Simulation summary

[r²SCAN] InSe [I4/mcm], [001] axis strained uniaxially by -2%: E(ε) − E(0) = 2.396 meV per atom, uniaxial stress σ (positive in tension) = -1.337 GPa
[GGA-PBEsol] delta-MoN [P63mc], [0001] axis strained uniaxially by +3%: average volume per atom = 10.0 A^3/atom [measured: unstrained MoN (P63mc): volume = 10.01 Å³/atom (diffraction)]
[MS2] NbWMo5 [Fmm2], [001] axis strained uniaxially by -1.6%: DOS within ~0.2 eV of E_F = 0.504 states/eV per atom
[GGA-PBEsol] AgCuIn2 [P3m1] (remark: doubtful): Drude plasma energy ħω_p along the c axis = 7.654 eV
[r²SCAN] Sr2MgWSe6 [I4/m] (remark: doubtful: it includes the strain energy of another functional's geometry): ΔE_f = -1.17 eV/atom
[SevenNet-l3i5 (machine-learned potential)] TiRu2Al [Fm-3m], on the lattice of TiNi2Al: polycrystalline P-wave velocity = 7.142 km/s, S-wave velocity of the polycrystalline material = 3.035 km/s, elastic-constant Debye temperature T_D = 437.2 K
[GGA-PBEsol] Y2PtZn [P4/mmm], +1% biaxial strain in the (001) plane, other dimensions held: lowest q = 0 optical phonon frequency ν_opt (minus sign if imaginary) = 81.75 1/cm
[LAK] α′-Ag3In [Pm-3m]: Fermi velocity averaged over the Fermi surface = 12.23 10⁵ m/s, G_H = 20.12 GPa, polycrystalline Young's modulus (Hill) = 54.55 GPa, stiffness matrix element C11 = 79.39 GPa, stiffness matrix element C12 = 54.88 GPa, stiffness matrix element C44 = 28.05 GPa [measured: Ag3In (alloy, P63/mmc): Young's modulus = 82.3 GPa (303 K, nanoindentation)]
[PET-MAD-S 1.6+D3(BJ) (machine-learned potential)] demicheleite-(Cl) (BiSCl) [Pnma], [010] axis strained uniaxially by +2%: E(ε) − E(0) = 1.691 meV per atom, uniaxial stress σ (positive in tension) = 1.069 GPa
[GGA-PBEsol] Rb2AuGaBr6 [Fm-3m]: DOS within ~0.2 eV of E_F = 0.174 states/eV per atom
[GFN1-xTB (tight binding)] InP [P-6m2]: G_H = 36.25 GPa, polycrystalline Young's modulus (Hill) = 95.48 GPa, relative energy vs. the sphalerite-type polymorph = 171.1 meV per atom [measured: InP (F-43m): shear modulus = 34.3 GPa (isotropic average of measured elastic constants), Young's modulus = 95 GPa (polycrystal)]
[GGA-PBEsol] TiGeO4 [Cmmm], +1% biaxial strain in the (010) plane, other dimensions held: E(ε) − E(0) = 3.689 meV per atom, mean in-plane normal stress in the tension-positive convention = 6.350 GPa
[r2SCAN+D3(BJ)] Sm2Hf2O7 pyrochlore: net spin moment = 0.91 μB per atom
[LDA] RuCo3Si4 [R3]: net spin moment = 0.06 μB per atom
[GGA-PBEsol] LaSb5O12 [R-3m], ε_biax = -1.2% in the (0001) plane (remark: doubtful): hole conductivity effective mass (directional harmonic mean) = 1.553 m0
[LDA] Ni8Ge3Si [P-6m2] (remark: doubtful: it includes the strain energy of another functional's geometry): ΔE_f = -0.41 eV/atom
[GGA-PBE] In2AlSbAs2 [Imm2]: average volume per atom = 29.6 A^3/atom
[MACE-MPA-0 (machine-learned potential)] TaNb5N6 [P-6m2], ε_biax = +2.4% in the (0001) plane: average volume per atom = 11.2 A^3/atom
[PBE+U] Rb3K3Au2O2 [P-4m2]: theoretical direct band gap = 0.224 eV
[GGA-PBE] Bi4PO4Br [C2/m]: average distance from the P site to its 4 nearest neighbors = 2.902 Å
[PET-OMat-S (machine-learned potential)] Sr2TiRuO6 [P4/mmm], ε_biax = +2.4% in the (100) plane: average volume per atom = 12.7 A^3/atom
[GGA-PBEsol] L12 VRh3: DOS within ~0.2 eV of E_F = 0.602 states/eV per atom, Fermi velocity averaged over the Fermi surface = 4.776 10⁵ m/s
[GFN1-xTB (tight binding)] 4H-Ge [P63/mmc]: average volume per atom = 24.4 A^3/atom [measured: Ge (Fd-3m): volume = 22.64 Å³/atom (298 K, diffraction)]
[PET-OMAD-S (machine-learned potential)] InAl2P3 [I-4m2], constrained to the InAl2As3 lattice: G_H = 35.40 GPa, polycrystalline Young's modulus (Hill) = 84.77 GPa, stiffness matrix element C11 = 100.6 GPa, stiffness matrix element C12 = 10.97 GPa, stiffness matrix element C13 = 29.07 GPa, stiffness matrix element C33 = 80.98 GPa